PBE gives Ni₃Cu₃Sn₂ intermetallic in R-3m, rhombohedral (at 8 GPa) a relative volume change of -4.983 %.

r²SCAN gives Ti₄Co₇Ge₃Si₃ in R3m, rhombohedral (-3% biaxial strain parallel to (0001)) (remark: doubtful: the average over energy may be far from the value at the Fermi level itself, and can even change the other way) a density of states N(E) averaged over approximately E_F ± 0.4 eV of 0.694 states/eV per atom.

PET-OMat-S (machine-learned potential) gives an atomically thin sheet of aluminum nitride (AlN) a lowest q = 0 optical phonon frequency ν_opt (minus sign if imaginary) of 378.4 cm⁻¹.

PET-OMAD-S (machine-learned potential) gives LiBiGe₂O₆ in P4/mmm, tetragonal a volume of 10.6 Å3/atom.

PBE+U predicts that Ca4Fe6MoO16 in Fmm2 has a total magnetic moment per atom of 0.00 μ_B/atom.

r2SCAN+rVV10 gives HfPtS2Se2 in Pm a theoretical lowest direct bandgap of 0.955 eV.

PET-OMAD-S+D3(BJ) (machine-learned potential) gives CdZrCSe in P3m1, trigonal an elastic constant C44 of 12.20 GPa, a Poisson's ratio ν_H in the Hill approximation of 0.369, a polycrystalline longitudinal sound velocity of 3.599 km s⁻¹, an aggregate shear-wave velocity V_S of 1.641 km s⁻¹ and an elastic Debye temperature θ_D of 199.3 K.

PBE gives lead silicide (PbSi₃) in C2/m, monoclinic (with the lattice vectors of SnSi₃) (remark: doubtful) a density of states N(E) averaged over approximately E_F ± 0.2 eV of 0.044 states/eV per atom.

PET-OMat-S (machine-learned potential) predicts that Mn3Ir3Sn2 in P4mm has an elastic constant C44 of 89.43 GPa.

In experiments on unstrained ZrSiO4 (amorphous), the band gap is 6.0 eV. PBE gives ZrSiO4 in F-43m (on the lattice of TiSiO4) a theoretical band gap of 5.06 eV.

PBEsol predicts that titanium tungsten carbide (Ti₅WC₃) in Cm, monoclinic (+2.25% shear, axes [010] and [100]) has a density of states N(E) averaged over approximately E_F ± 0.2 eV of 0.616 states/eV per atom, a strain energy E_s of 2.529 meV atom⁻¹ and a shear stress σ_s of 2.790 GPa.

LDA gives BeBrCl in Ima2, orthorhombic (-2% strain applied along the [001] axis) (remark: doubtful) a directionally averaged hole effective mass (harmonic mean) of 4.283 m₀.

LDA predicts that tungsten monosulfide (WS) in P-6m2, hexagonal has a ΔE_f of -0.12 eV/atom.

When SrBr2 (P4/n) is measured, the volume is 32.08 Å³/atom (diffraction). AM05 gives strontium bromide (SrBr₂) in P4₂/mnm, tetragonal a volume of 39.5 Å3/atom.

r²SCAN predicts that lutetium lanthanum scandium silicide (LuLa₄Sc₃Si₄) in C2/m, monoclinic has a density of states N(E) averaged over approximately E_F ± 0.4 eV of 0.977 states/eV per atom.

PET-OMAD-S (machine-learned potential) gives silver(II) oxide (AgO) in P4₂/mmc, tetragonal a lowest q = 0 optical phonon frequency ν_opt (minus sign if imaginary) of 114.1 cm⁻¹.

LDA gives BaSrHf2O6 in Amm2 (+1% biaxial strain in the (001) plane) a strain energy E_s of 2.838 meV atom⁻¹ and a half-trace of the in-plane stress tensor (compression negative) of 3.498 GPa.

MACE-MPA-0 (machine-learned potential) gives Fe₂MnNi₂ intermetallic in R-3m, rhombohedral (remark: without LO-TO splitting) an ω_max(Γ) of 277 cm⁻¹.

PBEsol predicts that scandium yttrium aluminum nitride (ScYAlN₃) in P3m1, trigonal (remark: doubtful: the gap is so narrow that the bands may be inverted) has an electron band mass of 0.27 m₀.

LDA predicts that an atomically thin sheet of Mo₃S₄Se₂ (both in-plane lattice constants changed by -0.5%) has a mean nearest-neighbor separation of 2.400 Å, a geometric thickness (center to center of the outermost atoms) of 3.281 Å, a minimum first-shell coordination distance d_min of Se of 2.494 Å and a maximum first-shell bond length around selenium of 2.498 Å.

Measurements on CdS (P63mc) find a band gap of 2.42 eV (hexagonal). HSE06@PBE predicts that hexagonal cadmium sulfide has a theoretical band gap of 2.13 eV.

r²SCAN gives BaCaHf2O6 in Amm2 (remark: without LO-TO splitting) an ω_max(Γ) of 796 cm⁻¹.

PBE gives rubidium silver oxide (RbAgO) in I4/mmm, tetragonal a ΔE_f of -0.80 eV/atom.

MACE-MPA-0 (machine-learned potential) predicts that In₃Al₃N₂As₄ in P3m1, trigonal has an elastic constant C44 of 24.20 GPa.

LAK predicts that calcium strontium titanium oxide (CaSrTi₂O₆) in P4/mmm, tetragonal (remark: doubtful: it includes the strain energy of another functional's geometry) has a ΔE_f of -3.48 eV/atom.

HSEsol gives manganese molybdenum nitride (MnMoN₂) in P-6m2, hexagonal (at 6 GPa) a total magnetic moment per atom of 0.00 μ_B/atom.

PBE0@PBE predicts that AlGaB₂As₄ in P-42m, tetragonal (with the lattice vectors of AlGaB₂P₄) has a theoretical band gap of 1.59 eV.

SevenNet-l3i5 (machine-learned potential) predicts that W₂GeSiO₈ in Imm2, orthorhombic has a shear modulus (VRH average) of 73.38 GPa, a Hill-averaged Young's modulus of 198.4 GPa, a Poisson's ratio ν_H in the Hill approximation of 0.352, a polycrystalline longitudinal sound velocity of 6.440 km s⁻¹, an aggregate shear-wave velocity V_S of 3.079 km s⁻¹ and an elastic Debye temperature θ_D of 468.4 K.

PBEsol predicts that iron nickel silicide (Fe₃NiSi) in P2₁3, cubic has a volume of 10.9 Å3/atom.

MACE-MPA-0 (machine-learned potential) gives Sb₂AlNP₂ in P3m1, trigonal (remark: doubtful: it relaxed to a cell whose proportions differ from the given one's by over 8%; without LO-TO splitting) an ω_max(Γ) of 420 cm⁻¹.

SevenNet-l3i5 (machine-learned potential) gives tin zirconium titanium oxide (Sn₂ZrTiO₆) in P4/mmm, tetragonal a lowest q = 0 optical phonon frequency ν_opt (minus sign if imaginary) of -255.8 cm⁻¹.

r2SCAN+rVV10 gives PbZr₃O₄Cl₆ in Fm-3m, cubic (at 12 GPa) a volume of 15.5 Å3/atom.